Calculated properties

Compound	Symmetry	Case	Functional	Remark	Result	experiment
L12 Pt3Sn	Pm-3m	-	PBE	-	atomic volume 16.9 Å3/atom	volume 16.00 Å³/atom (diffraction)
ZrSi5C6	P31m	-	PBEsol	-	m_h* (harmonic average over directions) 1.086 m0	-
ordered ZnS₀.₅Te₀.₅	R3m	-1.6% biaxial strain in the (0001) plane	PET-OMAD-S (machine-learned potential)	without LO-TO splitting	highest phonon wavenumber at q = 0 (without LO–TO splitting) 301 1/cm	-
Mg6Zn2CN	P4/mmm	-0.8% biaxial strain in the (100) plane	PBE	-	density of states N(E) averaged over approximately E_F ± 0.2 eV 0.330 states/eV per atom; E_strained − E_unstrained 0.845 meV/atom; ⟨σ_∥⟩ (tension positive) -1.030 GPa	-
W₃TeO₁₂	Pmmm	-	PBE	-	atomic volume 14.0 Å3/atom	-
Ti3SiO8	C2/m	+1.6% biaxial strain in the (001) plane	GFN1-xTB (tight binding)	doubtful	m_e* 1.71 m0	-
Ga₅AlP₆	Cm	-2% uniaxial strain along [010]	HSE06@PBE	-	calculated band gap 2.16 eV	-
SnP2S6	-	sheet	HSE06	-	calculated band gap 2.29 eV	-
CsH₂PO₃Te	Cm	-	r2SCAN	-	m_e* 0.82 m0	-
SnMoSe4	P3m1	at 4 GPa	PBE	-	calculated band gap 0.00 eV	-
ZrTaC₂	R3̄m	-	optB88-vdW	-	density of states N(E) averaged over approximately E_F ± 0.2 eV 0.285 states/eV per atom; mean Fermi velocity ⟨v_F⟩ 7.273 10⁵ m/s	-
alpha-MnTe	-	+0.8% biaxial strain in the (0001) plane	PBE	-	out-of-plane strain ε_⊥ for the (0001) orientation -0.699 %	-
zinc-blende AlAs	-	-	HSE06@PBE	-	calculated band gap 2.14 eV	band gap 2.15 eV (zincblende, 300 K, indirect)
ZrMoS₄	P6̄m2	on the lattice of ZrMoSe4	LDA	-	calculated band gap 0.00 eV	-
Pd₃Sb	I4̄	-	r2SCAN	-	calculated band gap 0.00 eV	-
ordered ZrSi₀.₅Ge₀.₅	Pmn2₁	-1% biaxial strain in the (001) plane	PBEsol	-	atomic volume 17.5 Å3/atom	-